Computed values

According to GGA-PBEsol, Sr2HfTiO6 (space group I4/m) (remark: doubtful) has a directionally averaged hole effective mass (harmonic mean) of 2.015 m_e.
At the HSE06@PBE level, a (110)-oriented rock-salt PbSe surface (t_film = 13.1 Å) shows an E_vac − E_CBM of 3.7 eV. In experiments on PbSe (Fm-3m), the electron affinity is 4.2 eV.
According to MACE-MPA-0 (machine-learned potential), ordered VTa₀.₅Nb₀.₅S₄ (space group Immm, orthorhombic) has a highest Gamma-point phonon wavenumber of the calculated cell of 359.2 cm-1.
According to GGA-PBE, mercury replacing copper in ordered CuAl₀.₅Ga₀.₅O₂ (space group P-3m1, trigonal) (1 of 8 replaced) has a theoretical widest DOS gap near the Fermi level E_F of 0.470 eV and a theoretical energy gap between occupied and unoccupied states of 0.000 eV. As measured, undoped CuAl0.5Ga0.5O2 (alloy, R-3m) has a band gap of 2.84 eV (optical absorption).
According to MACE-MPA-0 (machine-learned potential), a neutral indium-on-gallium antisite defect (site 2 of 2) in Al₃Ga₂InP₆ (space group Cm, monoclinic) (36-atom host supercell, chemical potentials taken from the elemental phases) has an E_form of 0.5 eV.
At the GGA-PBE level, a (100) film of ZrO2 (about 7 Å thick, with Se for the outermost O) shows an average nearest-neighbor distance of 2.178 Å, a thickness between the outermost atoms of 8.219 Å and a first-neighbor distance from a substitutional site to the film's host atoms of 2.575 Å.
According to GGA-PBEsol, a neutral silicon vacancy defect (next to 2 Nb, 4 Pt and 2 Si) in Pt₂NbSi₃ (space group Pmc2₁, orthorhombic) (simulation box of 24 atoms) has a N(E) within ~0.4 eV of E_F of 0.423 states/eV per atom.
According to GGA-PBE, Al₃Sc₄N₇ (space group Immm, orthorhombic) has a theoretical widest DOS gap near the Fermi level E_F of 0.516 eV and a theoretical energy gap between occupied and unoccupied states of 0.516 eV.
At the r2SCAN+rVV10 level, PbMgO₂ (space group P4mm, tetragonal) shows an average electron effective mass of 0.42 m_e.
At the GGA-PBE level, the (010) surface of Al2GaP2As (space group Imm2) (11.7 Å film) shows an ionization potential of 5.3 eV.
At the MACE-MPA-0 (machine-learned potential) level, FeTeS (space group P21/c) shows an atomic volume of 17 Å3/atom.
At the optB88-vdW level, a neutral silicon interstitial in ordered Ge₀.₅Si₂.₅N₄ (space group Pm, monoclinic) (simulation box of 28 atoms) shows a theoretical widest DOS gap near the Fermi level E_F of 3.188 eV and a theoretical energy gap between occupied and unoccupied states of 0.109 eV.
According to r²SCAN, ZnCs₂Cl₄ (space group P2₁/m, monoclinic) has an average electron effective mass of 0.45 m_e.
According to HSEsol, arsenic replacing selenium in Mg₆S₅Se (space group P3m1, trigonal) (1 of 4 replaced) (remark: doubtful) has a total spin magnetic moment of the cell of 1 μ_B and a largest local spin magnetic moment μ_spin of 0.352 μ_B.
At the r²SCAN level, silicon replacing gallium in ordered Ga₀.₅Al₁.₅O₃ (space group R3, rhombohedral) (1 of 4 replaced) shows an energy of substitution of 2.3 eV.
At the r²SCAN level, Mg₂Sc (space group I4₁/amd, tetragonal) shows a N(E) within ~0.4 eV of E_F of 0.759 states/eV per atom.